Task: estimate the r2SCAN+rVV10, from the optical spectrum result for Tl$_{2}$PdSr (Cmcm, #63).
Answer: Drude plasma energy ħω_p 4.51 eV

Task: estimate the DFT (LDA) result for AlNb$_{3}$B$_{5}$ (P-62m, #189).
Answer: heat of formation -0.5 eV atom⁻¹

Task: estimate the DFT-PBEsol result for CaSb$_{2}$ (Cmcm, #63).
Answer: V/N 27 A^3/atom

Task: estimate the a learned potential, on a structure that the potential relaxed and DFT didn't result for Li4CdAs (P4/nmm).
Answer: V$_{MLIP}$ (MLIP-relaxed geometry, not DFT-relaxed) 15.82 A^3/atom, MLIP formation energy (MLIP-relaxed structure, no DFT relaxation) -0.539 eV atom⁻¹ and energy relative to competing phases from a machine-learning potential, on a geometry optimized with the potential but not with DFT 92 meV atom⁻¹

Experiment gives Ga2CdSe4 (I-4) a band gap of 2.43 eV.
Q: What does DFT-HSE06 give for defect chalcopyrite Ga$_{2}$CdSe$_{4}$?
A: The calculated E$_{g}$ is 2.4 eV.

Q: What does PBEsol, with the gap widened to HSE06's give for kotoite-type Mg$_{3}$B$_{2}$O$_{6}$ (carriers: electrons)?
A: The high-frequency dielectric constant with the band gap corrected to the HSE06 value is 2.7 and the static dielectric constant with the band gap corrected to the HSE06 value is 7.3.

Task: estimate the r2SCAN+rVV10 result for LiScSe2 (R-3m).
Answer: calculated Kane parameter E$_{p}$ for the transition across the lowest direct bandgap 2.13 eV

Q: What does r2SCAN+rVV10 give for K2ZnPF (P6_3/mmc, hexagonal)?
A: The V/N is 22 A^3/atom.

Task: estimate the DFT-PBEsol result for Be$_{2}$Pt$_{3}$Sr (P6/mmm, #191).
Answer: phonon-limited resistivity along the most conductive direction at 300 K 4.10 micro-ohm cm, resistivity anisotropy ρ$_{max}$/ρ$_{min}$ 4.08, Ziman resistivity ρ$_{e}$-ph at T = 77 K 1.41 micro-ohm cm, phonon-limited (1/ρ)(dρ/dT) at T = 300 K 0.38 % per K, Drude relaxation time at 300 K 17.5 fs and Drude plasma frequency ω$_{p}$ from PBEsol 5.81 eV

Q: What does r2SCAN+rVV10 give for TaOIBr (C2/m)?
A: The heat of formation is -1.6 eV atom⁻¹.

Q: What does DFT-r2SCAN give for Be$_{2}$Th$_{3}$Si$_{3}$H (P-62m, #189)?
A: The lowest principal value of ρ$_{e}$-ph at 300 K from the r2SCAN functional is 57.99 micro-ohm cm, the resistivity anisotropy ρ$_{max}$/ρ$_{min}$ (r2SCAN) is 1.43, the electrical resistivity due to phonon scattering at 77 K, calculated with Ziman's formula and the r2SCAN functional is 7.18 micro-ohm cm, the phonon-limited (1/ρ)(dρ/dT) at T = 300 K is 0.40 % per K, the electron transport lifetime τ$_{tr}$ at 300 K (Drude model, r2SCAN) is 12.4 fs and the intraband plasma energy at the r2SCAN level is 2.47 eV.

Q: What does r2SCAN, averaged at 300 K give for Ga$_{2}$MgGe$_{2}$O$_{8}$ (P-3, #147)?
A: The ⟨m$_{h}$*⟩ is 7.82 m_e.

Task: estimate the r2SCAN+rVV10 result for PbHgLi$_{2}$ (Fm-3m, #225).
Answer: calculated E$_{g}$ 0.0 eV

Q: What does r2SCAN+rVV10, for the best-conducting or the mean polarisation give for Bi$_{2}$Sn$_{5}$Y$_{3}$ (Cmmm, #65)?
A: The energy of the first plasmon for the polarisation of highest conductivity or averaged over polarisations is 14.14 eV.

Q: What does DFT-r2SCAN give for ThZnGe (P63/mmc)?
A: The mass density is 9.48 g/cm^3, the energy relative to competing phases is -46 meV atom⁻¹, the atomisation energy per atom is 4.45 eV atom⁻¹ and the total density of states (TDOS) at E$_{F}$ is 0.21 per eV per atom.

Task: estimate the r2SCAN+rVV10 result for BaNaGe$_{2}$ (Pnma, #62).
Answer: magnetic moment 0.0 μB/atom

Q: What does DFT-r2SCAN give for CaGeO$_{3}$ wollastonite (P-1, #2)?
A: The energy separation to the next band at the valence band maximum is 0.10 eV, the minimum CB to CB+1 separation ΔE$_{min}$ around the CBM is 1.48 eV, the smallest energy separation to the next band among states near the valence band maximum is 0.03 eV, the energy separation between the CBM and the opposite-spin conduction band edge is 0.00 eV and the depth of the highest opposite-spin valence state below the valence band maximum is 0.00 eV.

Task: estimate the DFT-r2SCAN result for KNa2B3O6 (C2/c).
Answer: mass density 2.47 g/cm^3 and atomisation energy per atom 5.65 eV atom⁻¹

Task: estimate the DFT-PBEsol result for ZrNiPt2 (P4/mmm).
Answer: heat of formation -0.9 eV atom⁻¹

Q: What does r2SCAN+rVV10 give for Na2SnSe3 (Cmc21)?
A: The magnetic moment is 0.0 μB/atom.

Q: What does DFT-HSE06 give for YLi$_{2}$KF$_{6}$ (Fm-3m, #225)?
A: The magnetic moment is 0.0 μB/atom.

Q: What does DFT-r2SCAN give for Cd$_{8}$Rb$_{6}$O$_{11}$ (P2$_{1}$/c, #14)?
A: The magnetic moment is 0.0 μB/atom.

Q: What does r2SCAN+rVV10 give for LiLaSiS4 (Ama2, orthorhombic)?
A: The mass density is 3.30 g/cm^3, the energy relative to competing phases is -20 meV atom⁻¹ and the atomisation energy per atom is 4.93 eV atom⁻¹.

Q: What does DFT-r2SCAN give for BeLaSi (I4$_{1}$md, #109)?
A: The magnetic moment is 0.2 μB/atom.